ErPtGe2 (Immm): theory against experiment

Volume. Calculations give 18.98 Å³/atom with r2SCAN meta-GGA. Experiment gives 18.74 Å³/atom (diffraction).